First-principles data

| Compound | Space group | Method | Magnetic moment per atom [μB/atom] | expt. |
|---|---|---|---|---|
| Eu₂In | #62 | DFT (r2SCAN) | 0.00 | saturation moment per atom 4.8 μB (saturation magnetisation) |